Task: estimate the DFT-HSE06 result for NiCuIn (space group Amm2, No. 38).
Answer: volume 16 Å³/atom

Q: What does PET-MAD-S 1.6 (machine-learned potential) give for SrCaHgP$_{2}$ (space group Cmc2$_{1}$, No. 36)?
A: The volume is 25 Å³/atom.

Q: What does SOGGA give for Na2CdS2 (space group P3m1)?
A: The volume is 22 Å³/atom.

Q: What does PET-OMat-S (machine-learned potential) give for Ir2CdAl (space group P4/mmm)?
A: The volume is 15 Å³/atom.

Task: estimate the r²SCAN+SOC result for molybdenum monocarbide (space group Cmcm, No. 63).
Answer: volume 11 Å³/atom

Task: estimate the DFT-HSE06 result for ordered Si$_{0.5}$Ge$_{0.5}$ (space group P$\bar{6}$m2, No. 187).
Answer: volume 21 Å³/atom

Q: What does r²SCAN+D3(BJ)+SOC give for RbMgAuSe2 (space group P2/c)?
A: The volume is 27 Å³/atom.

Task: estimate the DFT-r2SCAN result for YInSe$_{3}$ (space group Pnma, No. 62).
Answer: volume 25 Å³/atom

Task: estimate the MACE-MPA-0 (machine-learned potential) result for Cu2CdSnTe4 (space group I-42m) (+0.8% uniaxial strain along [001]).
Answer: volume 31 Å³/atom

Q: What does PET-OMAD-S (machine-learned potential) give for YCuIn$_{5}$ (space group P4/mmm, No. 123)?
A: The volume is 22 Å³/atom.

Task: estimate the optB88-vdW result for ordered In$_{0.25}$Ga$_{0.75}$P$_{0.5}$As$_{0.5}$ (space group P3m1, No. 156).
Answer: volume 24 Å³/atom

Q: What does r²SCAN+rVV10 give for Ca$_{3}$FeCu$_{2}$O$_{6}$ (space group C2/m, No. 12)?
A: The volume is 12 Å³/atom.

Task: estimate the HISS result for TiZr$_{5}$ (space group C2/m, No. 12) (remark: doubtful: it relaxed to a cell whose proportions differ from the given one's by over 8%).
Answer: volume 23 Å³/atom

Task: estimate the SevenNet-l3i5 (machine-learned potential) result for TaW$_{2}$C$_{2}$ (space group Immm, No. 71).
Answer: volume 12 Å³/atom

Q: What does r²SCAN+rVV10 give for Au$_{2}$SnSb (space group R$\bar{3}$m, No. 166) (-1.5% equibiaxial strain in (11$\bar{2}$0))?
A: The volume is 22 Å³/atom.

Task: estimate the DFT-r2SCAN result for B$_{3}$N$_{2}$P (space group Imm2, No. 44) (-1% equibiaxial strain in (100)).
Answer: volume 8 Å³/atom

Q: What does r²SCAN+D3(BJ) give for HfTiSe4 (space group P2/m) (-2% biaxial strain in the (100) plane)?
A: The volume is 23 Å³/atom.

Task: estimate the HSE06+D3(BJ) result for Bi$_{2}$OSe$_{2}$ (space group C2/m, No. 12).
Answer: volume 24 Å³/atom

Q: What does DFT-PBEsol give for ordered LaTa$_{0.5}$Nb$_{1.5}$Rh$_{2}$ (space group C222, No. 21)?
A: The volume is 20 Å³/atom.

Q: What does DFT (LDA) give for VGeP (space group I4mm, No. 107)?
A: The volume is 13 Å³/atom.

Q: What does DFT-PBEsol give for Os$_{2}$N (space group P6$_{3}$/mmc, No. 194)?
A: The volume is 11 Å³/atom.

Task: estimate the PBEsol+SOC result for rock-salt indium monoselenide (+1.5% equibiaxial strain in (001)) (remark: doubtful: the k-mesh, or the interpolation on it, may be too coarse).
Answer: volume 25 Å³/atom

Task: estimate the DFT (LDA) result for MgZrIrIn (space group F$\bar{4}$3m, No. 216) (+1.5% equibiaxial strain in (001)).
Answer: volume 17 Å³/atom

Q: What does AM05 give for Na4Mg2Zn2Sb3As (space group Fmm2)?
A: The volume is 26 Å³/atom.

Task: estimate the DFT-r2SCAN result for Nb$_{2}$VBi (space group P4/mmm, No. 123).
Answer: volume 19 Å³/atom

Task: estimate the DFT-HSE06 result for Ir$_{2}$In$_{3}$ (space group P$\bar{3}$m1, No. 164).
Answer: volume 19 Å³/atom

Q: What does WC give for Ni2AuGa (space group P4/mmm) (+2.4% biaxial strain in the (001) plane)?
A: The volume is 13 Å³/atom.

Q: What does DFT-r2SCAN give for ordered Mg$_{0.2}$Zn$_{0.8}$O (space group C2/m, No. 12)?
A: The volume is 10 Å³/atom.

Experimentally, HfIr3 (Pm-3m) at ambient pressure has a volume of 15.23 Å³/atom (diffraction).
Q: What does DFT (LDA) give for Cu3Au-type HfIr$_{3}$ (under 2 GPa)?
A: The volume is 15 Å³/atom.

Task: estimate the Stillinger-Weber (force field) result for Cd6Zn2Se5Te3 (space group P3m1).
Answer: volume 29 Å³/atom

Task: estimate the DFT-HSE06 result for Mg$_{4}$NiRh (space group Cmmm, No. 65) (-2% equibiaxial strain in (010)).
Answer: volume 16 Å³/atom

Q: What does DFT (LDA) give for SrPtSb (space group P$\bar{6}$m2, No. 187)?
A: The volume is 25 Å³/atom.